Task: estimate the HSE06+D3(BJ) result for As1 In3 S2 Se4 [Cm, no. 8] (remark: without LO-TO splitting).
Answer: highest Γ-point phonon frequency 272 1/cm

Task: estimate the PET-MAD-S 1.6 (machine-learned potential) result for As1 Ge1 Sb1 Zn1 [Cc, no. 9] (remark: without LO-TO splitting).
Answer: highest Γ-point phonon frequency 253 1/cm

Task: estimate the GGA-PBEsol result for Co1 Pt1 [Pmma, no. 51] (remark: without LO-TO splitting).
Answer: highest Γ-point phonon frequency 241 1/cm

Task: estimate the MACE-MPA-0 (machine-learned potential) result for Ga1 Ge1 La1 [P6/mmm, no. 191] (remark: without LO-TO splitting).
Answer: highest Γ-point phonon frequency 219 1/cm

Task: estimate the GGA-PBEsol result for Ag2 Pb1 Si1 Te4 [I-42m, no. 121] (on the lattice of Ag2CdSiTe4) (remark: without LO-TO splitting).
Answer: highest Γ-point phonon frequency 368 1/cm

Task: estimate the GFN1-xTB (tight binding) result for Ge3Si5 [R3m] (-0.8% uniaxial strain along [0001]) (remark: without LO-TO splitting).
Answer: highest Γ-point phonon frequency 442 1/cm

Task: estimate the N12 result for Al1 Ca2 O6 V1 [Fm-3m, no. 225] (remark: without LO-TO splitting).
Answer: highest Γ-point phonon frequency 869 1/cm

Task: estimate the PET-OMAD-S+D3(BJ) (machine-learned potential) result for MgCd4S2Se3 [R3m] (remark: without LO-TO splitting).
Answer: highest Γ-point phonon frequency 323 1/cm

Task: estimate the MACE-MPA-0 (machine-learned potential) result for Na2 Ni1 Sn1 Te4 [I-4, no. 82] (remark: without LO-TO splitting).
Answer: highest Γ-point phonon frequency 218 1/cm

Task: estimate the PET-MAD-S 1.6+D3(BJ) (machine-learned potential) result for Ba3CaTe4 [Cmmm] (remark: without LO-TO splitting).
Answer: highest Γ-point phonon frequency 162 1/cm

Task: estimate the GGA-PBEsol result for Au2ZnCl4 [I-42m] (remark: without LO-TO splitting).
Answer: highest Γ-point phonon frequency 287 1/cm

Task: estimate the r2SCAN meta-GGA result for Ba2 In1 O6 P1 [Fm-3m, no. 225] (remark: without LO-TO splitting).
Answer: highest Γ-point phonon frequency 742 1/cm

Q: What does GGA-PBEsol give for Ag1 Au1 In2 S4 [I-4, no. 82] (remark: without LO-TO splitting)?
A: The highest Γ-point phonon frequency is 308 1/cm.

Q: What does r2SCAN meta-GGA give for B1 InSe (+2% uniaxial strain along [001]) (remark: without LO-TO splitting)?
A: The highest Γ-point phonon frequency is 104 1/cm.
As measured, unstrained InSe (gamma (layered), R3m) has a highest zone-centre phonon of 227 cm⁻¹ (Raman).

Q: What does GGA-PBEsol give for B2 Ga1 In1 N4 [Amm2, no. 38] (+1.2% uniaxial strain along [010]) (remark: without LO-TO splitting)?
A: The highest Γ-point phonon frequency is 921 1/cm.

Task: estimate the GGA-PBEsol result for B1 In1 N1 P1 [P3m1, no. 156] (remark: without LO-TO splitting).
Answer: highest Γ-point phonon frequency 924 1/cm